| Formula | Symmetry | System | Functional | Remark | Atomic volume [Å³/atom] | experimental value |
|---|---|---|---|---|---|---|
| Ag4LaY | F-43m | - | DFT (PBEsol) | - | 21.4 | - |
| CdHg3Te4 | R3m | pressure: 1.5 GPa | DFT (PBEsol) | - | 33.3 | - |
| IrNiSn4 | R-3m | - | DFT (PBEsol) | - | 20.6 | - |
| Mn2PdPt | P4/mmm | - | HSE06 hybrid DFT | not the ground state | 15.4 | - |
| Cu3S4Zr | P-43m | - | MACE-MPA-0 (machine-learned potential) | - | 21.6 | - |
| AsO6SnV | P312 | - | SOGGA | not the ground state | 10.6 | - |
| Ag2HgSbTe4 | I-42m | - | r2SCAN meta-GGA | - | 34.8 | - |
| In4GaSb5 | Imm2 | - | r2SCAN meta-GGA | - | 33.9 | - |
| half-Heusler TiIrSb | F-43m | at 2 GPa | SevenNet-0 (machine-learned potential) | - | 19.3 | - |
| chalcopyrite-type zinc tin antimonide | - | - | r2SCAN meta-GGA | - | 31.5 | - |
| Cu2InO4Y | R-3m | superlattice period 2 + 2 | SG4 | - | 14.4 | - |
| AuGaSe2 | P42/m | - | r2SCAN+D3(BJ)+SOC | - | 28.5 | - |
| Mo2NbV | P4/mmm | - | MACE-MPA-0 (machine-learned potential) | - | 15.8 | - |
| As2B2GaN | P3m1 | - | r2SCAN meta-GGA | - | 13.1 | - |
| calcium nitride hydride | P-3m1 | - | DFT (PBEsol) | - | 15.7 | Ca2NH (Fd-3m): volume = 16.28 Å³/atom (293 K, diffraction) |
| chalcopyrite cadmium germanium arsenide | - | uniaxial [110] strain of +3% | DFT-LDA | - | 24.6 | - |
| Al2CuPt | P-6m2 | - | DFT (PBEsol) | - | 14.2 | - |
| AlNbNi | F-43m | - | DFT-LDA | - | 15.2 | - |
| Ge3PbTi8 | Imm2 | pressure: 2.5 GPa | HSE06 hybrid DFT | - | 16.0 | - |
| Co2CsP2 | I4/mmm | uniaxial [001] strain of -1.6% | HSE06 hybrid DFT | - | 19.0 | - |
| WSSe | P3m1 | - | GFN1-xTB (tight binding) | doubtful: it relaxed to a cell whose proportions differ from the given one's by over 8% | 17.9 | - |
| HfPt2Sr | Cmmm | - | OFR2 | - | 21.0 | - |
| Al3As2InSb2 | Cm | - | DFT-LDA | - | 26.5 | - |
| LiLuO2 | P63/mmc | - | mBEEF | - | 14.2 | - |
| potassium tin tribromide | R3c | - | HSE06 hybrid DFT | - | 40.5 | - |
| LaLuO8V2 | I-4m2 | (001) in-plane biaxial strain of +0.5% | r2SCAN meta-GGA | - | 14.1 | - |
| strontium peroxide | C2/c | pressure: 7.5 GPa | vdW-DF | - | 13.9 | SrO2 (I4/mmm) at ambient pressure: volume = 13.76 Å³/atom (diffraction) |
| ClKO4 | I-42m | - | r2SCAN meta-GGA | - | 16.8 | ClKO4 (Pnma): volume = 14.80 Å³/atom (120 K, diffraction) |
| Si7Zr | Fm-3m | - | DFT (PBEsol) | - | 14.9 | - |
| Al3Cu2Rh | P-3m1 | - | r2SCAN meta-GGA | - | 13.0 | - |
| IrGaAl2 | Cmcm | - | BEEF-vdW | - | 15.7 | - |
| rocksalt zirconium carbide | - | uniaxial [111] strain of +1% | HSEsol | - | 12.8 | unstrained ZrC (Fm-3m): volume = 12.98 Å³/atom (298 K, diffraction) |